Simulation summary

WC gives Co6ZrSi4Ge2 (P3m1) a volume of 12.2 Å³ per atom.
SevenNet-l3i5 (machine-learned potential) predicts that Ta3Ge4Si2 (C222) has a volume of 15.9 Å³ per atom.
SevenNet-0 (machine-learned potential) predicts that GdNaSSe (R3m) has a volume of 25.1 Å³ per atom.
r²SCAN+D3(BJ) predicts that zinc tin oxide (ZnSnO3) (R32) has a volume of 11.3 Å³ per atom.
r2SCAN predicts that intermetallic Li2MgBi (P4/mmm) has a volume of 20.9 Å³ per atom.
PBE gives barium titanium tin oxide (Ba2TiSnO6) (Fm-3m) a volume of 13.9 Å³ per atom.
EAM (force field) predicts that η2-AlCu (C2/m) has a volume of 13.4 Å³ per atom. In experiments on it, the volume is 14.03 Å³/atom (diffraction).
SevenNet-l3i5 (machine-learned potential) gives cadmium mercury zinc sulfide (Cd2HgZnS4) (Amm2) a volume of 24.8 Å³ per atom.
PBE gives Ga (Cmce) a volume of 20.5 Å³ per atom. Experimentally, Ga (Cmce) has a volume of 19.47 Å³/atom (diffraction).
PET-OMAD-S (machine-learned potential) predicts that Zn3MgSi4N8 (P1) has a volume of 10.4 Å³ per atom.
PBE gives ZrTi3O8 (P1) (remark: doubtful: the cells may differ in a second way, such as a distortion that only some of them made, so their differences needn't come from the stated change) a volume of 12.4 Å³ per atom.
PBE gives mercury cadmium telluride (HgCdTe2) (P-4m2) a volume of 36.3 Å³ per atom.